First-principles data

GGA-PBEsol predicts that AgLiPd6Pt4 in #139 has a cell volume per atom of 14.7 Å3/atom.
GGA-PBEsol gives Al3Co2Sr in #191 a cell volume per atom of 16.6 Å3/atom.
vdW-DF2 predicts that TiAl3-type Pd3In in I4/mmm (at 7.5 GPa) has a cell volume per atom of 17.1 Å3/atom.
DFT-LDA predicts that Si3P4 in Fd-3m has a cell volume per atom of 16.6 Å3/atom.
PBEsol+D3(BJ) predicts that F (fluorine) in #64 (P = 3 GPa) has a cell volume per atom of 11.2 Å3/atom.
GGA-PBEsol predicts that NaAlGeO4 in I-4 has a cell volume per atom of 14.1 Å3/atom.
SG4 gives W2TaVC4 in R-3m a cell volume per atom of 10.1 Å3/atom.
HSE06 hybrid DFT predicts that Cd7S4Te2Se in #44 has a cell volume per atom of 28.5 Å3/atom.
PBEsol+U gives YAgGa2Al in I-4m2 a cell volume per atom of 18.5 Å3/atom.
HSE06 hybrid DFT gives Cr7Ge in #200 a cell volume per atom of 11.4 Å3/atom.
PET-MAD-S 1.6+D3(BJ) (machine-learned potential) predicts that TaMg2N3 in #36 has a cell volume per atom of 13.1 Å3/atom.
PET-OMAD-S (machine-learned potential) predicts that AgAlTe2 (silver aluminium telluride) in #115 has a cell volume per atom of 30.1 Å3/atom. In the lab, AgAlTe2 (I-42d) shows a volume of 29.31 Å³/atom (diffraction).
HSE06 hybrid DFT predicts that Mo3WO12 in P1 (-1.5% biaxial strain in the (001) plane) has a cell volume per atom of 13.5 Å3/atom.
GGA-PBEsol gives Ag4Ni4Ge in #139 a cell volume per atom of 13.7 Å3/atom.
r²SCAN+D3(BJ) predicts that InAlP2 in P-4m2 (at 1 GPa) has a cell volume per atom of 22.4 Å3/atom.
r2SCAN meta-GGA predicts that InSiO3 in P-31m has a cell volume per atom of 13.5 Å3/atom.
r2SCAN meta-GGA predicts that Nb3Ir in Pm-3n has a cell volume per atom of 17.1 Å3/atom. Experiment gives it a volume of 16.89 Å³/atom (diffraction).
GGA-PBEsol predicts that In3Al3Ru4Mn2 in #139 (remark: doubtful: two programs disagree under PBEsol) has a cell volume per atom of 14.9 Å3/atom.
PET-OMat-S (machine-learned potential) predicts that Ni6Zr2HfSc3 in #12 has a cell volume per atom of 16.1 Å3/atom.
DFT-LDA gives Rh3MgB in #221 a cell volume per atom of 13.1 Å3/atom.
r2SCAN meta-GGA predicts that Fr2CuAgTiS4 in C222 has a cell volume per atom of 27.5 Å3/atom.
HSE06 hybrid DFT gives Ag2CdSiSSe3 in Cm a cell volume per atom of 25.0 Å3/atom.
HSE06 hybrid DFT predicts that SrPt3Ga2 in P6/mmm has a cell volume per atom of 18.4 Å3/atom.
HSE06 hybrid DFT predicts that CoMnB in Fmmm (remark: doubtful) has a cell volume per atom of 9.8 Å3/atom.
vdW-DF3-opt1 predicts that GeCd2Zn3O6 in #146 has a cell volume per atom of 13.4 Å3/atom.
CHGNet 0.3.0 (machine-learned potential) predicts that MgCN2 (magnesium cyanamide) in #166 has a cell volume per atom of 11.3 Å3/atom.
vdW-DF2 predicts that HfScYMgO6 in #146 has a cell volume per atom of 12.9 Å3/atom.
GGA-PBEsol gives Mo3Ru4Nb2 in #164 a cell volume per atom of 15.1 Å3/atom.
HSE06 hybrid DFT predicts that chalcopyrite ZnGeSb2 has a cell volume per atom of 28.7 Å3/atom.
optPBE-vdW gives In4Se3S3 in #8 a cell volume per atom of 26.0 Å3/atom.
GGA-PBEsol predicts that LuSeF in #129 has a cell volume per atom of 16.4 Å3/atom.
HSE06 hybrid DFT predicts that K2GaAlO4 in I-4 has a cell volume per atom of 14.9 Å3/atom.